First-principles data

DFT (r2SCAN) gives barium dimolybdate in Cc a net spin moment of 0.00 μB per atom.

DFT (r2SCAN) predicts that Sr2La2FeTi3SiN7 in P21/m has a net spin moment of 0.00 μB per atom.

DFT (r2SCAN) predicts that TaMo₂AlB₄ (tantalum molybdenum aluminum boride) in Pmmm has a net spin moment of 0.00 μB per atom.

r2SCAN+U gives LiCoMn₃O₈ (lithium cobalt manganese oxide) in P2₁3 a net spin moment of 0.69 μB per atom.

DFT (r2SCAN) predicts that Lu₂RuO₅ (lutetium ruthenium oxide) in P2₁2₁2₁ (remark: the magnetic order is undecided) has a net spin moment of 0.25 μB per atom.

r2SCAN+rVV10 predicts that wurtzite magnesium selenide in P6₃mc has a net spin moment of 0.00 μB per atom.

DFT (r2SCAN) predicts that Ta₄Si (tantalum silicide) in P2/c has a net spin moment of 0.00 μB per atom.

r2SCAN+rVV10 gives TaC₂O₆ in P4̄ a net spin moment of 0.00 μB per atom.

DFT (r2SCAN) predicts that Zr₄Mo₃Tc₅ intermetallic in P6̄m2 has a net spin moment of 0.00 μB per atom.

r2SCAN+rVV10 predicts that AgMo₆Te₆ (silver molybdenum telluride) in C2/m has a net spin moment of 0.00 μB per atom.

DFT (r2SCAN) predicts that Lu₂CdO₄ (lutetium cadmium oxide) in Fd3̄m has a net spin moment of 0.00 μB per atom.

DFT (r2SCAN) gives TaV₃Ru₄ intermetallic in Im3̄m a net spin moment of 0.41 μB per atom.

r2SCAN+U gives TiGeMoO₆ in P1̄ a net spin moment of 0.00 μB per atom.

DFT (r2SCAN) predicts that YMgTiN₃ (yttrium magnesium titanium nitride) in Pnma has a net spin moment of 0.00 μB per atom.

r2SCAN+rVV10 predicts that niobium monoselenide in C2/m has a net spin moment of 0.00 μB per atom.

DFT (r2SCAN) predicts that beta-calcium nitride has a net spin moment of 0.00 μB per atom.

DFT (r2SCAN) gives CoNi₆Ga intermetallic in P4/mmm a net spin moment of 0.66 μB per atom.

r2SCAN+rVV10 gives PdGaS₃ (palladium gallium sulfide) in C2/m a net spin moment of 0.00 μB per atom.

r2SCAN+U gives Bi₂CoMnO₆ (bismuth cobalt manganese oxide) in R3 a net spin moment of 0.60 μB per atom.

DFT (r2SCAN) gives AlHf2O3 in P-1 a net spin moment of 0.00 μB per atom.

r2SCAN+rVV10 predicts that Cu₂MnHfS₄ (copper manganese hafnium sulfide) in C2/m has a net spin moment of 0.00 μB per atom.

r2SCAN+U predicts that CaFeScO₄ (calcium iron scandium oxide) in Pmc2₁ has a net spin moment of 0.00 μB per atom.

DFT (r2SCAN) gives YPt₂In intermetallic in Fm3̄m a net spin moment of 0.00 μB per atom.

r2SCAN+rVV10 gives ZrN₂O₅ in P2 a net spin moment of 0.00 μB per atom.

SCAN predicts that Na₃AlAs₂ (sodium aluminum arsenide) in Ibam has a net spin moment of 0.00 μB per atom.

DFT (PBEsol) gives MnFeB2 in I41md a net spin moment of 0.82 μB per atom. When MnFeB2 (alloy, Pnma) is measured, the saturation moment per atom is 0.6816 μB (magnetometry).

r2SCAN+rVV10 predicts that Fe₂ScSbS₅ in P2₁/c has a net spin moment of 0.00 μB per atom.

r2SCAN+rVV10 predicts that Zn₃O₂Te in P2₁ has a net spin moment of 0.00 μB per atom.

DFT (r2SCAN) predicts that GeIr₂O₅ in P2₁/c has a net spin moment of 0.00 μB per atom.

hybrid DFT (HSE06) predicts that RuV2O5 in C2/c has a net spin moment of 0.25 μB per atom.

r2SCAN+rVV10 predicts that Ba₃SnO (barium tin oxide) in P6₃/mmc has a net spin moment of 0.00 μB per atom.

DFT (r2SCAN) predicts that LiGdHfO₄ (lithium gadolinium hafnium oxide) in Pnma (remark: the magnetic order is undecided) has a net spin moment of 0.00 μB per atom.